[r2SCAN] Sr3Cu2O4F2 (I4/mmm): ∂E_g/∂p = 1.6 meV/GPa, theoretical volume deformation potential of the band gap a_V = -0.17 eV, theoretical dE_g^dir/d ln V = -0.31 eV, volume scaling exponent of the magnetic moment = 0.21, bulk modulus = 105 GPa
[r2SCAN] α-CsHF2 (I4/mcm): ∂E_g/∂p = 72.3 meV/GPa, theoretical volume deformation potential of the band gap a_V = -1.66 eV, theoretical dE_g^dir/d ln V = -1.66 eV, bulk modulus = 23.0 GPa
[r²SCAN+rVV10] C12H13BrO2 (C2, no. 5): ∂E_g/∂p = -89.8 meV/GPa, theoretical volume deformation potential of the band gap a_V = 1.10 eV, theoretical dE_g^dir/d ln V = 1.08 eV, bulk modulus = 12.3 GPa
[r2SCAN] NiBaS2 (Cmcm, no. 63): ∂E_g/∂p = -66.2 meV/GPa, theoretical volume deformation potential of the band gap a_V = 3.21 eV, theoretical dE_g^dir/d ln V = 3.21 eV, bulk modulus = 48.4 GPa
[r2SCAN] PaO5As (C2/c, no. 15): ∂E_g/∂p = 24.8 meV/GPa, theoretical volume deformation potential of the band gap a_V = -0.40 eV, theoretical dE_g^dir/d ln V = -0.40 eV, bulk modulus = 16.2 GPa
[r²SCAN+rVV10] C10H8CdClN3S (P-1, no. 2): ∂E_g/∂p = -22.1 meV/GPa, theoretical volume deformation potential of the band gap a_V = 0.34 eV, bulk modulus = 15.6 GPa
[r²SCAN+rVV10] YPSe2S2 (P-1, no. 2): ∂E_g/∂p = -64.7 meV/GPa, theoretical volume deformation potential of the band gap a_V = 1.35 eV, theoretical dE_g^dir/d ln V = 1.11 eV, bulk modulus = 20.9 GPa
[r²SCAN+rVV10] CrSbTe3 (Pnma, no. 62): ∂E_g/∂p = -52.9 meV/GPa, theoretical volume deformation potential of the band gap a_V = 1.72 eV, theoretical dE_g^dir/d ln V = 0.78 eV, volume scaling exponent of the magnetic moment = 0.38, bulk modulus = 32.5 GPa
[r2SCAN] VNa3OS3 (Cmc21, no. 36): ∂E_g/∂p = 2.3 meV/GPa, theoretical volume deformation potential of the band gap a_V = -0.07 eV, theoretical dE_g^dir/d ln V = -0.09 eV, bulk modulus = 30.1 GPa
[r²SCAN+rVV10] AuRbBr2Cl (C2/m, no. 12): ∂E_g/∂p = -219 meV/GPa, theoretical volume deformation potential of the band gap a_V = 4.31 eV, theoretical dE_g^dir/d ln V = 4.20 eV, bulk modulus = 19.7 GPa
[r²SCAN+rVV10] C12H8MnN10 (P-1, no. 2): ∂E_g/∂p = -86.9 meV/GPa, theoretical volume deformation potential of the band gap a_V = 1.00 eV, theoretical dE_g^dir/d ln V = 1.09 eV, volume scaling exponent of the magnetic moment = -0.04, bulk modulus = 11.5 GPa
[r2SCAN] Cu2SO4 (C2/c, no. 15): ∂E_g/∂p = -91.3 meV/GPa, theoretical volume deformation potential of the band gap a_V = 2.45 eV, theoretical dE_g^dir/d ln V = 2.48 eV, bulk modulus = 26.8 GPa
[r²SCAN+U] FeOF (Pmc21, no. 26): ∂E_g/∂p = -0.6 meV/GPa, theoretical volume deformation potential of the band gap a_V = 0.09 eV, theoretical dE_g^dir/d ln V = -0.33 eV, volume scaling exponent of the magnetic moment = 0.11, bulk modulus = 146 GPa
[r2SCAN] Ga2S3 (Imm2): ∂E_g/∂p = 59.6 meV/GPa, theoretical volume deformation potential of the band gap a_V = -2.11 eV, theoretical dE_g^dir/d ln V = -2.00 eV, bulk modulus = 35.4 GPa; vs experiment: Ga2S3 (Cc): bulk modulus 47 GPa (powder, high-pressure X-ray diffraction)
[r²SCAN+U] VH2P3O10 (P21/c, no. 14): ∂E_g/∂p = -11.6 meV/GPa, theoretical volume deformation potential of the band gap a_V = 0.35 eV, theoretical dE_g^dir/d ln V = 0.38 eV, volume scaling exponent of the magnetic moment = -0.24, bulk modulus = 29.9 GPa
[r²SCAN+rVV10] C28H32ClCuN8S4 (I-4, no. 82): ∂E_g/∂p = -39.0 meV/GPa, theoretical volume deformation potential of the band gap a_V = 0.41 eV, theoretical dE_g^dir/d ln V = 0.37 eV, bulk modulus = 10.4 GPa
[r2SCAN] Sr3Sc2Se6O18 (R-3c, no. 167): ∂E_g/∂p = -21.2 meV/GPa, theoretical volume deformation potential of the band gap a_V = 0.95 eV, theoretical dE_g^dir/d ln V = 0.62 eV, bulk modulus = 44.9 GPa
[r²SCAN+rVV10] C4H8Cl3MoO2 (P-1, no. 2): ∂E_g/∂p = -31.7 meV/GPa, theoretical volume deformation potential of the band gap a_V = 0.42 eV, theoretical dE_g^dir/d ln V = 0.40 eV, volume scaling exponent of the magnetic moment = 0.08, bulk modulus = 13.4 GPa
[r²SCAN+rVV10] Ba5Hf4S13 (I4/mmm): ∂E_g/∂p = -33.1 meV/GPa, theoretical volume deformation potential of the band gap a_V = 2.46 eV, theoretical dE_g^dir/d ln V = 3.20 eV, bulk modulus = 74.5 GPa
[r2SCAN] HoLiS2 (R-3m, no. 166) (remark: 4f levels left out): ∂E_g/∂p = -82.2 meV/GPa, theoretical volume deformation potential of the band gap a_V = 4.21 eV, theoretical dE_g^dir/d ln V = 2.48 eV, bulk modulus = 51.2 GPa
[r²SCAN+rVV10] C25H25BrO5 (P1): ∂E_g/∂p = -72.3 meV/GPa, theoretical volume deformation potential of the band gap a_V = 0.66 eV, theoretical dE_g^dir/d ln V = 0.64 eV, bulk modulus = 9.1 GPa
[r2SCAN] ZrCu2Bi2O4S2 (I4/mmm, no. 139): ∂E_g/∂p = 31.7 meV/GPa, theoretical volume deformation potential of the band gap a_V = -3.76 eV, theoretical dE_g^dir/d ln V = -6.02 eV, bulk modulus = 119 GPa
[r2SCAN] ordered inverse spinel SnMg2O4 (P4122, no. 91): ∂E_g/∂p = 40.1 meV/GPa, theoretical volume deformation potential of the band gap a_V = -5.90 eV, theoretical dE_g^dir/d ln V = -6.33 eV, bulk modulus = 147 GPa
[r²SCAN+rVV10] SnCdAg2Te4 (I-42m, no. 121): ∂E_g/∂p = 38.4 meV/GPa, theoretical volume deformation potential of the band gap a_V = -1.71 eV, theoretical dE_g^dir/d ln V = -1.71 eV, bulk modulus = 44.5 GPa